r²SCAN run on marcasite-type FeSe2 [Pnnm] finished: wavenumber of the lowest-lying optical phonon at the Brillouin zone centre (negative if imaginary) = 152.4 cm^-1, average lattice thermal conductivity at 300 K = 27.35 W m⁻¹ K⁻¹, average κL at 300 K (isotopically pure) = 32.95 W m⁻¹ K⁻¹ [lab value: thermal conductivity = 7.96 W/(m K) (polycrystal, 99.7% dense, 300 K, less the electrons' part, laser flash)]
r²SCAN run on Mg2GeO4 [No. 227], -1% isotropic strain within the (001) plane finished: wavenumber of the lowest-lying optical phonon at the Brillouin zone centre (negative if imaginary) = 212.5 cm^-1, one-third of the trace of the high-frequency dielectric tensor = 3.159, orientationally averaged refractive index in the long-wavelength limit = 1.777, birefringence Δn (ne − no) = 0.010 [lab value: unstrained Mg2GeO4 (Fd-3m): refractive index = 1.769 (powder, at 589 nm, grain immersion in white light)]
GGA-PBEsol run on calcium titanium fluoride (CaTiF6) [No. 225] finished: wavenumber of the lowest-lying optical phonon at the Brillouin zone centre (negative if imaginary) = 21.14 cm^-1
GGA-PBEsol run on Mg2Cd3S4Se [No. 44], cell parameters taken from Mg2Zn3S4Se finished: wavenumber of the lowest-lying optical phonon at the Brillouin zone centre (negative if imaginary) = -25.18 cm^-1, one-third of the trace of the high-frequency dielectric tensor = 5.485, orientationally averaged refractive index in the long-wavelength limit = 2.342
DFT-LDA run on antifluorite Mg2C, +1.5% isotropic strain within the (110) plane finished: wavenumber of the lowest-lying optical phonon at the Brillouin zone centre (negative if imaginary) = 361.9 cm^-1, one-third of the trace of the high-frequency dielectric tensor = 8.613, orientationally averaged refractive index in the long-wavelength limit = 2.935
rVV10 run on CoPb2I6 [C2/m] finished: wavenumber of the lowest-lying optical phonon at the Brillouin zone centre (negative if imaginary) = 13.01 cm^-1
r²SCAN+rVV10 run on r-BN finished: wavenumber of the lowest-lying optical phonon at the Brillouin zone centre (negative if imaginary) = 761.8 cm^-1, average lattice thermal conductivity at 300 K = 241.2 W m⁻¹ K⁻¹, κL (⊥ c, 300 K) = 357.8 W m⁻¹ K⁻¹, average κL at 300 K (isotopically pure) = 304.8 W m⁻¹ K⁻¹ [lab value: BN (phase not stated): thermal conductivity = 60 W/(m K) (ceramic, 298 to 373 K), thermal conductivity = 390 W/(m K) (polycrystal, in the basal plane, 300 K, pyrolytic, 4.4% porosity)]
GGA-PBEsol run on BeHg6Se5Te2 [No. 160] finished: wavenumber of the lowest-lying optical phonon at the Brillouin zone centre (negative if imaginary) = 13.94 cm^-1
GGA-PBEsol run on intermetallic Sr2PdAl [No. 160] finished: wavenumber of the lowest-lying optical phonon at the Brillouin zone centre (negative if imaginary) = 68.60 cm^-1, phonon-limited basal-plane resistivity at 300 K = 27.23 micro-ohm cm, ρph(300 K) along c = 29.96 micro-ohm cm, electron-phonon coupling strength λ = 0.335, conduction-electron mean free path at 300 K = 6.682 nm
rVV10 run on BiSb3S4Te2 [Cm], +2% uniaxial strain along [010] finished: wavenumber of the lowest-lying optical phonon at the Brillouin zone centre (negative if imaginary) = -42.54 cm^-1
GGA-PBEsol run on intermetallic NbPtGa [No. 216] finished: wavenumber of the lowest-lying optical phonon at the Brillouin zone centre (negative if imaginary) = 191.4 cm^-1
MACE-MPA-0 (machine-learned potential) run on Sc3P2Se [No. 71], cell parameters taken from Sc3As2Se finished: wavenumber of the lowest-lying optical phonon at the Brillouin zone centre (negative if imaginary) = 106.5 cm^-1
r²SCAN+D3(BJ) run on sudovikovite (PtSe2), ε_[11-20] = +0.5%, uniaxial finished: wavenumber of the lowest-lying optical phonon at the Brillouin zone centre (negative if imaginary) = 175.5 cm^-1
r²SCAN+D3(BJ) run on BrCl [Cmcm], +1% biaxial strain in the (100) plane, other dimensions held (remark: doubtful: it relaxed to a cell whose proportions differ from the given one's by over 8%) finished: wavenumber of the lowest-lying optical phonon at the Brillouin zone centre (negative if imaginary) = 14.01 cm^-1
SG4 run on CuGa3P2Se2 [No. 115] finished: wavenumber of the lowest-lying optical phonon at the Brillouin zone centre (negative if imaginary) = 50.87 cm^-1
GGA-PBEsol run on Pd5SbGe [No. 123] finished: wavenumber of the lowest-lying optical phonon at the Brillouin zone centre (negative if imaginary) = 87.61 cm^-1
r²SCAN+D4 run on Rb2Ca2SbBi [No. 99], ε_[100] = -3%, uniaxial finished: wavenumber of the lowest-lying optical phonon at the Brillouin zone centre (negative if imaginary) = 47.85 cm^-1, one-third of the trace of the high-frequency dielectric tensor = 5.715, orientationally averaged refractive index in the long-wavelength limit = 2.391
r²SCAN run on 1:2 ordered perovskite Ba3CaTa2O9, [1-100]–[11-20] shear strain: +4.5% finished: wavenumber of the lowest-lying optical phonon at the Brillouin zone centre (negative if imaginary) = 38.09 cm^-1, one-third of the trace of the high-frequency dielectric tensor = 4.212, orientationally averaged refractive index in the long-wavelength limit = 2.052
HISS run on strontium iridium arsenide (SrIr2As2) [No. 139] finished: wavenumber of the lowest-lying optical phonon at the Brillouin zone centre (negative if imaginary) = 89.64 cm^-1
GGA-PBEsol run on intermetallic CaAuLi [No. 44], under 6 GPa finished: wavenumber of the lowest-lying optical phonon at the Brillouin zone centre (negative if imaginary) = 57.42 cm^-1
r²SCAN run on Mg3Mn3Se4Te2 [No. 156], cell parameters taken from Mg3Zn3Se4Te2 finished: wavenumber of the lowest-lying optical phonon at the Brillouin zone centre (negative if imaginary) = 21.11 cm^-1
r²SCAN run on Cd2SnSiP4 [No. 82] finished: wavenumber of the lowest-lying optical phonon at the Brillouin zone centre (negative if imaginary) = 63.94 cm^-1, average lattice thermal conductivity at 300 K = 12.10 W m⁻¹ K⁻¹, κL (⊥ c, 300 K) = 12.49 W m⁻¹ K⁻¹, lattice thermal conductivity in the c direction at 300 K = 11.32 W m⁻¹ K⁻¹, average κL at 300 K (isotopically pure) = 12.50 W m⁻¹ K⁻¹
MACE-MPA-0 (machine-learned potential) run on iron sulfide (FeS) [No. 194] finished: wavenumber of the lowest-lying optical phonon at the Brillouin zone centre (negative if imaginary) = -30.03 cm^-1
r²SCAN+D3(BJ) run on Ruddlesden–Popper Sr3Ti2O7 finished: wavenumber of the lowest-lying optical phonon at the Brillouin zone centre (negative if imaginary) = 89.15 cm^-1, one-third of the trace of the high-frequency dielectric tensor = 4.905, orientationally averaged refractive index in the long-wavelength limit = 2.215, birefringence Δn (ne − no) = -0.043 [lab value: electronic permittivity = 4.7 (powder, infrared reflectivity fit)]